Calculated properties

CdHgO2 in R-3m | r²SCAN | lowest zone-center optical phonon frequency (negative if imaginary) 87.36 1/cm
orthorhombic In<sub>2</sub>Al<sub>2</sub>As<sub>3</sub>Bi in Amm2 | r²SCAN | formation energy -0.34 eV/atom
tetragonal lithium indium oxide (LiInO<sub>2</sub>) in I-42d | MACE-MPA-0 (machine-learned potential) | G<sub>H</sub> 23.69 GPa | modulus of elasticity (Hill average) 62.95 GPa | C11 68.02 GPa | C12 54.00 GPa | C13 55.75 GPa | C33 92.93 GPa
tetragonal K<sub>2</sub>PI<sub>5</sub> in I4mm | mBEEF | m<sub>h</sub>* (harmonic average over directions) 2.198 m₀
hexagonal scandium palladium aluminum silicide (Sc<sub>3</sub>PdAl<sub>3</sub>Si<sub>2</sub>) in P-62m | r²SCAN | formation energy -0.85 eV/atom
ScCd2BiO6 in R3 | PBEsol (remark: doubtful) | mean high-frequency relative permittivity 5.830 | n<sub>∞</sub> (orientational average) 2.414
monoclinic Li<sub>2</sub>CrOCl<sub>5</sub> in Cm | vdW-DF-cx (remark: doubtful) | electron effective mass m* 4.98 m₀
orthorhombic Sr<sub>2</sub>SiO<sub>4</sub> in Fddd | rigid-ion Morse (force field) (remark: without LO-TO splitting) | highest optical phonon frequency at Γ 885 1/cm
CuZnGe in F-43m, on the lattice of AuZnGe | AM05 | DOS near E<sub>F</sub> (about ±0.2 eV) 0.361 states/eV per atom | mean carrier speed at the Fermi energy 10.20 10⁵ m/s
orthorhombic intermetallic Nb<sub>2</sub>Pd<sub>2</sub>LiAg in Amm2, constrained to the Zr<sub>2</sub>Pd<sub>2</sub>LiAg lattice | r2SCAN+D3(BJ)-ATM | DOS near E<sub>F</sub> (about ±0.2 eV) 0.725 states/eV per atom
tetragonal intermetallic AgPtNiZn in I-4m2, constrained to the MgPtNiZn lattice | HSE06 | calculated band gap 0.00 eV
10H-ZnS in P6<sub>3</sub>mc, -1.5% biaxial strain parallel to (11-20) | r²SCAN | lowest zone-center optical phonon frequency (negative if imaginary) 27.19 1/cm | mean high-frequency relative permittivity 5.430 | n<sub>∞</sub> (orientational average) 2.330; vs lab value: unstrained ZnS (phase not stated): electronic permittivity 5.13 (square of refractive index), refractive index 2.368 (single crystal, at 589.3 nm, 300 K)
ZnTaVO6 in P1, +2% biaxial strain in the (001) plane | PBEsol | V/N 14.7 Å3/atom
AgGePSe in R3m | r²SCAN | DOS near E<sub>F</sub> (about ±0.2 eV) 0.130 states/eV per atom
PdBaSbO6 in P312, trigonal | SevenNet-0 (machine-learned potential) | B<sub>0</sub> 78 GPa
tetragonal yttrium gallium aluminum nitride (YGa<sub>2</sub>AlN<sub>4</sub>) in I-4 | r2SCAN+rVV10 | m<sub>h</sub>* (harmonic average over directions) 1.726 m₀
tetragonal Rb<sub>2</sub>WOCl<sub>5</sub> in I4mm, under uniaxial strain of +1.5% in the [001] direction | HSE06 | V/N 28.5 Å3/atom
tetragonal intermetallic LaZrBi in P4/nmm | MACE-MPA-0 (machine-learned potential) (remark: without LO-TO splitting) | highest optical phonon frequency at Γ 145 1/cm
GaAl2P2Sb in Imm2 | r²SCAN | formation energy -0.48 eV/atom
rhombohedral rubidium cobalt fluoride (RbCoF<sub>6</sub>) in R-3m | HSE06 | calculated band gap 2.56 eV
zinc blende GaAs, under uniaxial strain of +2.4% in the [111] direction | N12-SX | V/N 23.2 Å3/atom; vs lab value: unstrained GaAs (F-43m): volume 22.59 Å³/atom (diffraction)
rhombohedral barium scandium bismuth oxide (Ba<sub>2</sub>ScBiO<sub>6</sub>) in R-3, +2% biaxial strain parallel to (0001) | PBEsol | energy relative to the unstrained structure 9.421 meV atom⁻¹ | average in-plane normal stress (+ tensile, − compressive) 5.080 GPa
zinc blende CdS, sheared by +1.5% between the [110] and [001] axes | PBEsol+D3(BJ) | calculated band gap 0.90 eV; vs lab value: unstrained CdS (sphalerite, F-43m): band gap 2.42 eV (298 K)
tetragonal Na<sub>2</sub>HgSiS<sub>4</sub> in I-42m, constrained to the Ag<sub>2</sub>HgSiS<sub>4</sub> lattice | r²SCAN | lowest zone-center optical phonon frequency (negative if imaginary) 20.74 1/cm